{"compound": "HfPt6Ag", "space_group": "P4/mmm", "system": "neutral Ag antisite on the Hf site, 32-atom cell, from the pure elements", "method": "HSE", "remark": "doubtful: it includes the strain energy of another functional's geometry", "defect formation energy [eV]": 5.4}
{"compound": "GaAl2N3", "space_group": "Cc", "system": "(010) surface, 14.1 Å film", "method": "HSE", "calculated band-gap energy [eV]": 3.7, "observed": "GaAl2N3 (alloy, P63mc): band gap = 4.87 eV (film, optical transmittance and reflectance)"}